PBE+D3(BJ) run on tetradymite-type Sb2SeTe2 finished: lattice constant a = 4.188 Å, lattice constant c = 29.31 Å, density = 6.464 g/cm³, mean distance to the nearest neighbour = 2.987 Å, mean spacing of the layers = 9.770 Å; vs observed: a = 4.178, c = 29.896 Å (rhombohedral tetradymite, 300 K, hexagonal setting, powder XRD)
PBEsol run on Bi1 Co4 Sb3 Zr4 (space group P-43m, #215) finished: calculated band gap = 1.1 eV